HSE06 predicts that LiLuSeTe (R3m, no. 160) has a calculated energy gap of 1.8 eV.
GW (G₀W₀@HSE06) predicts that Ag3Cs3P2 (R-3m, no. 166) (start: HSE06) has a calculated energy gap of 2.5 eV.
HSEsol gives Rb3BP2 (C2/c) a calculated energy gap of 2.4 eV.
an optimally tuned hybrid with spin-orbit coupling gives GaIn3P4 (P-43m, no. 215) a calculated energy gap of 1.5 eV. Measurements on In0.75Ga0.25P (P63mc) find a band gap of 1.6 eV (nanostructure, 10 K, photoluminescence assigned to band-to-band emission).